r²SCAN+U run on CaTi2O4-type MgCr2O4 finished: gap slope with pressure = 3.9 meV/GPa, calculated gap slope with log volume = -0.78 eV, log moment slope with log volume = 0.21, hydrostatic bulk modulus = 202 GPa; vs experiment: bulk modulus 185.4 GPa (with its pressure derivative fixed at 4, by x-ray diffraction under pressure)
DFT (r2SCAN) run on ferroelectric LiTaO3 (space group R3c) finished: gap slope with pressure = 22.3 meV/GPa, calculated gap slope with log volume = -2.96 eV, calculated least direct gap slope with log volume = -3.24 eV, hydrostatic bulk modulus = 133 GPa; vs experiment: bulk modulus 126.36 GPa (trigonal, 298 K, Hill average of measured adiabatic single-crystal elastic constants)
DFT (r2SCAN) run on MgZrNi2Bi2 (space group I-42d) finished: gap slope with pressure = 1.9 meV/GPa, calculated gap slope with log volume = -0.18 eV, calculated least direct gap slope with log volume = 0.29 eV, hydrostatic bulk modulus = 97.7 GPa
r²SCAN+rVV10 run on monoclinic BaAgNbS4 (space group P2_1/m) finished: gap slope with pressure = -54.0 meV/GPa, calculated gap slope with log volume = 1.47 eV, hydrostatic bulk modulus = 27.1 GPa
DFT (r2SCAN) run on tetragonal BaLa2PdO5 (space group P4/mbm) finished: gap slope with pressure = 22.0 meV/GPa, calculated gap slope with log volume = -2.71 eV, calculated least direct gap slope with log volume = -2.58 eV, hydrostatic bulk modulus = 123 GPa
r²SCAN+rVV10 run on SrCa3Se4 (space group Cmmm) finished: gap slope with pressure = -45.4 meV/GPa, calculated gap slope with log volume = 2.35 eV, calculated least direct gap slope with log volume = 2.35 eV, hydrostatic bulk modulus = 51.8 GPa
r²SCAN+rVV10 run on orthorhombic Sr3SnS4 (space group Pmm2) finished: gap slope with pressure = -61.8 meV/GPa, calculated gap slope with log volume = 3.21 eV, calculated least direct gap slope with log volume = 3.18 eV, hydrostatic bulk modulus = 51.9 GPa
DFT (r2SCAN) run on monoclinic LaMoO4F (space group C2/m) finished: gap slope with pressure = -3.3 meV/GPa, calculated gap slope with log volume = 0.21 eV, hydrostatic bulk modulus = 61.8 GPa